Calculated properties

Within HSE06, the (100) surface of LuCu2Si2 [I4/mmm] (5.8 Å film) is found to have a workfunction of 4.32 eV. A (112̄0)-oriented surface of hexagonal C40 titanium disilicide (6.2 Å film) was studied in HSE06, where its workfunction equals 4.08 eV. Experiment gives TiSi2 (Fddd) a work function of 3.95 eV. NNi₈ [#225] was studied in r²SCAN, where its heat of formation equals 0.08 eV/atom. Pd₂S₃Se [#7] was studied in HSE06, where its theoretical lowest direct band-gap energy E_dir equals 1.601 eV. A zirconium dopant on a lutetium site (Zr_Lu) in lutetium polonide [#225] (1 in 16) was studied in r²SCAN, where its DOS near EF (about ±0.4 eV) equals 0.698 states/eV per atom. A (101)-oriented surface of rubidium hexabromotellurate [#87] (12.4 Å film) was studied in HSE06, where its theoretical Eg equals 2.98 eV. When bulk Rb2TeBr6 (Fm-3m) is measured, the optical gap is 2.0 eV (300 K, diffuse reflectance). CoRh₂W [#40] was studied in PBEsol, where its DOS near EF (about ±0.4 eV) equals 0.723 states/eV per atom, its electron spin polarization in an energy window around EF equals -2.91 % and its maximum atom-resolved spin moment equals 0.661 μB. A neutral oxygen monovacancy (V_O) in FeO₆Ra₂Ta [#225] (40-atom cell) was studied in r²SCAN (remark: not the ground state), where its average outward movement of the atoms coordinating the defect site equals 0.064 angstrom and its maximum displacement of a host atom from its unrelaxed position equals 0.165 angstrom. A chromium dopant on an iron site (Cr_Fe) (next to 4 Fe, 4 Mn and 4 Ni) in Fe₂MnNi₂ [#123] (12.5% Cr) was studied in r²SCAN (remark: doubtful), where its DOS near EF (about ±0.4 eV) equals 0.644 states/eV per atom, its electron spin polarization in an energy window around EF equals -53.54 %, its net spin magnetization integrated over the cell equals 36.62 μB and its maximum atom-resolved spin moment equals 3.679 μB. Within HSE06, a (112̄0)-oriented surface of Mg₂S₃Te₂Zn₃ [#160] (4.1 Å film) is found to have a surface formation energy of 0.29 J m-2. Within HSE06, Al₁₀CoCuW₄ [#123] is found to have a DOS near EF (about ±0.4 eV) of 0.111 states/eV per atom, an electron spin polarization in an energy window around EF of -11.27 % and a maximum atom-resolved spin moment of 2.000 μB. Within r2SCAN+rVV10, a platinum dopant on a cobalt site (Pt_Co) in CoGe₂Ni₃Si₂ [#38] (1 in 4) is found to have a DOS near EF (about ±0.4 eV) of 0.205 states/eV per atom. Within LDA, a (100)-oriented surface of AlCaGePt₂ [#129] (8.2 Å film) is found to have a theoretical Eg of 0.00 eV. Within r²SCAN, GaO₃Si [#162] is found to have an effective mass of electrons of 0.40 m_0. A (100)-oriented surface of CoGe₂RuSr [#119] (8.2 Å film) was studied in LDA (remark: doubtful: the gap is so narrow that the bands may be crossed or inverted), where its theoretical Eg equals 0.07 eV. Within DSH, a neutral aluminum monovacancy (V_Al) (site 2 of 2) in AlLu₃O₆ [#148] (40-atom cell) is found to have a theoretical max. energy gap near EF of 5.009 eV, a net spin magnetization integrated over the cell of 3 μB and a maximum atom-resolved spin moment of 0.496 μB.